KThF5 (P212121) / r2SCAN / V/N 14.6 Å^3/atom
Be2RhMn (Fm-3m, No. 225) / r2SCAN / largest atomic magnetic moment 3.31 μB / saturation magnetisation μ_0M_s 0.92 T / absolute spin polarisation at the Fermi level 48 % / ferromagnetic stabilization energy relative to the lowest competing magnetic order 49.3 meV per magnetic atom
Ti3Sb (Pm-3m) / r2SCAN / largest atomic magnetic moment 0.54 μB / saturation magnetisation μ_0M_s 0.00 T / absolute spin polarisation at the Fermi level 0.0 % / ferromagnetic stabilization energy relative to the lowest competing magnetic order -14 meV per magnetic atom
La2CsI5 (Cmcm, No. 63) / HSE06+D3 / formation energy from the elements -1.62 eV atom⁻¹
LaTeF (P4/nmm, No. 129) / r2SCAN+rVV10 / mass per unit volume 6.77 g/cc / E_coh per atom 5.59 eV atom⁻¹
ordered Ga0.25Al0.75N (P63mc, No. 186) / HSE06 / calculated energy gap 4.94 eV [expt.: Ga0.25Al0.75N (alloy, wurtzite, P63mc): band gap 5.25 eV (film, 300 K, deep-UV photoluminescence)]
MnRh2Be (P4/mmm) / PBE / formation energy from the elements -0.41 eV atom⁻¹
half-Heusler SnPtZr / r2SCAN+rVV10 / formation energy from the elements -1.15 eV atom⁻¹
CuAl2-type RhZr2 / r2SCAN / V/N 19.9 Å^3/atom
CuCaO2Br (I4mm, No. 107) / r2SCANh / formation energy from the elements -1.50 eV atom⁻¹
KRhHg3 (Pm-3m) / r2SCAN / calculated energy gap 0.00 eV
AuCoF8 (C2/m, No. 12) / r2SCAN+U / mass per unit volume 5.17 g/cc / energy relative to competing phases 16 meV per atom